Simulation summary

SevenNet-l3i5 (machine-learned potential) run on LaScO3 (space group P3m1) finished: lowest optical phonon at the zone centre (negative if imaginary) = 118.1 cm⁻¹
AM05 run on barium aluminum niobate (space group No. 225) finished: transverse speed of sound in a polycrystal = 4.165 km/s, elastic Debye temperature = 590.6 K
DFT-PBE run on ordered Ge0.875Si0.125 (space group No. 38), under +6.75% shear between [001] and [100] (remark: without LO-TO splitting) finished: top optical phonon = 380 cm⁻¹
DFT-PBE run on CuAu-ordered GaAs0.5Sb0.5, under uniaxial strain of +4.5% in the [001] direction, other dimensions fixed finished: mean distance to the nearest neighbour = 2.601 Å, shortest distance from Sb to its first shell of neighbours = 2.691 Å, longest distance from Sb to its first shell of neighbours = 2.691 Å
rSCAN run on Hf2VCN2 (space group No. 44) (remark: not the ground state; doubtful) finished: calculated band gap = 0.00 eV
PBE+D3(BJ) run on AuTe2I (space group No. 51), (010) biaxial strain, ε = +3% finished: energy relative to the unstrained cell = 10.57 meV/atom, mean in-plane stress, positive in tension = 1.752 GPa
LAK run on BiAs5Se2Te7, free-standing 2D crystal finished: electron affinity = 4.38 eV
DFT-PBE run on KCdCl3 (space group Pm-3m) finished: density = 2.974 g/cm³, mean distance to the nearest neighbour = 2.838 Å, lattice constant a = 5.241 Å, mean distance from the K site to its 12 nearest neighbours = 3.706 Å [experiment: KCdCl3 (E24, Pnma): density = 3.33 g/cm³]
SevenNet-0+D3(BJ) (machine-learned potential) run on stannite Cu2HgGeS4 (space group I-42m), +2.25% biaxial strain in the (001) plane finished: volume = 19.8 Å³ per atom [experiment: unstrained Cu2HgGeS4 (I-42m): volume = 19.84 Å³/atom (diffraction)]
rSCAN run on C49 titanium disilicide (space group No. 63) (remark: doubtful: it includes the strain energy of another functional's geometry) finished: energy relative to the Fddd structure = -14.79 meV/atom
PBE0 run on ZrWO5 (space group No. 5), ordered C2 structure (remark: doubtful: it includes the strain energy of another functional's geometry) finished: energy relative to the Amm2 order = -74.90 meV/atom
DFT-PBEsol run on Cs3RbClI3 (space group No. 166), (10-10) biaxial strain, ε = -2% finished: lattice constant c = 7.535 Å, density = 4.530 g/cm³, mean distance to the nearest neighbour = 3.739 Å, shortest distance from Cl to its first shell of neighbours = 3.739 Å, longest distance from Cl to its first shell of neighbours = 3.839 Å, strain normal to the (10-10) plane = 1.613 %
MACE-MPA-0 (machine-learned potential) run on Au8O3S (space group No. 111) (remark: without LO-TO splitting) finished: top optical phonon = 444 cm⁻¹
DFT-PBEsol run on SnSi4C5 (space group P3m1), +1.5% biaxial strain in the (0001) plane, other dimensions held finished: mean electron mass = 0.33 electron masses
PW91 run on TaWMoN3 (space group R3) finished: calculated band gap = 0.00 eV
PET-OMat-S (machine-learned potential) run on YScInN3 (space group No. 156) finished: bulk modulus = 162 GPa